Calculations on WSnS2Se2 (R3m, No. 160) (at a pressure of 4.5 GPa) with rev-vdW-DF2 (remark: doubtful: the average over energy may be far from the value at the Fermi level itself, and can even change the other way) yield a mean density of states in a window of roughly ±0.2 eV centred on EF of 0.314 states/eV per atom.
With PBEsol+D3, we obtain for Ag2Al2SeS3 (C2, No. 5) a harmonic average of the effective mass of holes over crystal directions of 0.594 mₑ.
Calculations on Ti4Ir2Si3Ge (Amm2, No. 38) with MACE-MPA-0 (machine-learned potential) yield a bulk elastic modulus of 174 GPa.
Calculations on FeRhAl2 (P4/mmm) with SevenNet-0 (machine-learned potential) yield a C44 of 84.97 GPa, a Hill-averaged Poisson ratio of 0.339, a longitudinal sound velocity vl (polycrystalline) of 5.618 km s⁻¹, a polycrystalline shear wave velocity of 2.776 km s⁻¹ and a θD^el of 397.2 K.
With r2SCAN, we obtain for V3Se4 (P-1, No. 2) (-0.75% strain applied along the [001] axis) (remark: doubtful: it relaxed to a cell whose proportions differ from the given one's by over 8%) an average volume per atom of 19.5 Å³ per atom. Experiment gives unstrained V3Se4 (C2/m) a volume of 18.24 Å³/atom (diffraction).
With PBEsol, we obtain for LiTbNiSn (F-43m, No. 216) a maximum spin magnetic moment on a single atom of 5.809 μ_B.
With PBEsol, we obtain for Mg2Zr2Sc (I4/mmm, No. 139) (remark: without LO-TO splitting) a top zone-centre optical mode of 253 1/cm.
With PBEsol, we obtain for ZrTi2Nb6 (C2/m) a mean density of states in a window of roughly ±0.2 eV centred on EF of 1.634 states/eV per atom, a Hill-averaged shear modulus GH of 25.42 GPa, a Hill-averaged Young's modulus of 72.18 GPa, a Hill-averaged Poisson ratio of 0.420, a longitudinal sound velocity vl (polycrystalline) of 4.872 km s⁻¹ and a polycrystalline shear wave velocity of 1.811 km s⁻¹.
Calculations on Ag2CoGeSe4 (Pmn2_1, No. 31) (+−+− spin arrangement) with HISS yield a maximum spin magnetic moment on a single atom of 2.460 μ_B.
Calculations on Ba3Al2In4 (C2/m) with r2SCAN yield a theoretical bandgap of 0.00 eV.
With r2SCAN, we obtain for WC-type ZrTe (+1.5% strain applied along the [1-100] axis) a theoretical bandgap of 0.00 eV.
Calculations on CdClI (P2/m, No. 10) with HSE06+D3 yield a theoretical bandgap of 3.37 eV.